Calculations on UFe2P2 in I4/mmm with r²SCAN yield a V/N of 14 Å³ per atom. With r²SCAN+rVV10, we obtain for EuBiO4 in P2/c a V/N of 13 Å³ per atom. With HSE06, we obtain for TlCuZrSe3 in Cmcm a calculated Eg^dir of 1.12 eV, a theoretical density of 6.79 g/cc and a signed distance to the hull of all other phases (positive above) of -17 meV atom⁻¹. Calculations on Lu2Cu5Sc3S10 in P1 with the learned potential PET-MAD, at its own relaxed structure and not DFT's yield a volume V after geometry optimisation with a machine-learned force field of 18.91 Å³ per atom, a formation energy from a machine learning potential at its own optimized geometries of -1.496 eV atom⁻¹ and a MLIP energy above competing phases (MLIP-relaxed structures) of 29 meV atom⁻¹. With r²SCAN, we obtain for olivine-type Mg2SiS4 in Pnma a theoretical density of 2.43 g/cc and an atomization energy per atom of 4.17 eV atom⁻¹. Calculations on LiVO2 in Cm (no spin) with r²SCAN+rVV10 yield a calculated Eg^dir of 1.16 eV. With r²SCAN, we obtain for Mn6FeIr2Ga in I41md a V/N of 14 Å³ per atom. Calculations on RbMgVO4 in P63 with r²SCAN yield an E_f of -2.7 eV atom⁻¹. With r²SCAN, we obtain for LaGdNiAu in Amm2 a shear modulus of 19 GPa and a Young's modulus (Y) of 53 GPa. With PBE, we obtain for SrCuF4 in I4/mcm an E_f of -2.7 eV atom⁻¹. With r²SCAN, we obtain for EuCuSeF in P4/nmm an E_f of -2.2 eV atom⁻¹. Calculations on NiIn2S4 (nickel indium sulfide) in P-3m1 with HSE06 yield a calculated electronic band gap of 1.6 eV. With r²SCAN, we obtain for TlCd(NO2)3 in R3 a theoretical density of 4.93 g/cc, a signed distance to the hull of all other phases (positive above) of 106 meV atom⁻¹ and an atomization energy per atom of 3.63 eV atom⁻¹. Calculations on K2NaIF2 in P4/mmm (compare: mixture) with RPBE against the same mixture yield an E_RPBE(compound) − E_RPBE(competing-phase mixture) of 43 meV atom⁻¹. Experiment gives YCu2 (Imma) a volume of 18.07 Å³/atom (diffraction). Calculations on YCu2 in Imma with r²SCAN yield a V/N of 18 Å³ per atom. With r²SCAN, we obtain for LaPt5Sb in R-3m a V/N of 19 Å³ per atom. With r²SCAN+rVV10, we obtain for CrTiO4 in I-4m2 a V/N of 11 Å³ per atom. Calculations on MgFe2F7 in P-1 (transition: Curie) with r²SCAN+U fit to orders, Monte Carlo yield a Curie point from a fit to magnetic orderings of 108 K. Calculations on Si2O3ClF in Pc with HSE06 yield a calculated Eg^dir of 7.47 eV. Calculations on BrF5 (bromine pentafluoride) in Pnma with diffusion Monte Carlo on cohesion (with LDA's fixed nodes) yield an atomisation energy per atom calculated with diffusion QMC of 1.77 eV atom⁻¹. With r²SCAN, we obtain for Ba2CrRuO6 in R3m a theoretical density of 6.58 g/cc and an atomization energy per atom of 5.48 eV atom⁻¹. As measured, CaCO3 (R-3c) has a density of 2.72 g/cm³ (calcite, specific gravity) and a cohesive energy of 2849.3 kJ/mol (298.15 K, enthalpy of atomisation at 298 K). With r²SCAN+rVV10, we obtain for calcite (calcium carbonate) a theoretical density of 2.75 g/cc, a signed distance to the hull of all other phases (positive above) of 10 meV atom⁻¹ and an atomization energy per atom of 6.17 eV atom⁻¹. With r²SCAN+D4, we obtain for delafossite LaCuO2 a magnetic moment of 0.0 μB per atom. Calculations on Li2Ni3F8 in R-3m with r²SCAN+U yield a theoretical density of 3.92 g/cc and a signed distance to the hull of all other phases (positive above) of 49 meV atom⁻¹.